Compound	Space group	System	Theory	Result	experiment
cubic barium metatitanate	Pm-3m, #221	-	PW91	volume per atom 13.0 Å³ per atom	volume 12.87 Å³/atom (diffraction)
tetragonal Mg2Co3Fe3C2	P-4m2, #115	-	DFT (r2SCAN)	net magnetization 1.04 μB/atom	-
tetragonal YSc2N3	P4/mmm, #123	(100) in-plane biaxial strain of -1.5%	DFT-PBEsol	volume per atom 12.0 Å³ per atom	-
BiAlO3	R3m	+1.5% uniaxial strain along [11-20]	PW91	average electron effective mass 0.32 m₀	-
rhombohedral Li2TaNbO6	R3, #146	(0001) in-plane biaxial strain of +1.5%	DFT-PBE	calculated Eg^dir 3.511 eV	-
orthorhombic Sr2TiPbO6	Amm2, #38	P = 9 GPa	DFT-PBE	longest Sr–X distance (X = first-shell neighbor) 2.898 angstrom; change in cell volume -7.766 %	-
orthorhombic CrMnO4	Cmmm, #65	P = 10 GPa	PET-OMat-S (machine-learned potential)	volume per atom 9.4 Å³ per atom	CrMnO4 (Cmcm) at ambient pressure: volume 12.84 Å³/atom (298 K, diffraction)
monoclinic FeNiO2	C2/m, #12	uniaxially strained by -1% along [010]	RPBE	maximum site-projected spin moment 3.444 Bohr magnetons; strain energy 0.251 meV atom⁻¹; σ (uniaxial, tension positive) -1.647 GPa	-
rhombohedral cadmium dichloride	R-3m, #166	-	r²SCAN+D3(BJ)-ATM	volume per atom 25.0 Å³ per atom	volume 24.94 Å³/atom (diffraction)
Pd3Mn	Pm-3m	on the lattice of Ni3Mn	DFT-PBEsol	net magnetization 0.96 μB/atom	-
orthorhombic ZrTi3Si8	Amm2, #38	-	DFT-PBEsol	E_f -0.67 eV/atom	-
orthorhombic Sr2Zr2O3S3	Pmmm, #47	-	DFT-PBE	cell length a 4.744 angstrom; length of lattice vector b 5.140 angstrom; cell length c 8.147 angstrom; calculated density 4.195 g cm⁻³; avg. NN distance rNN 2.419 angstrom	-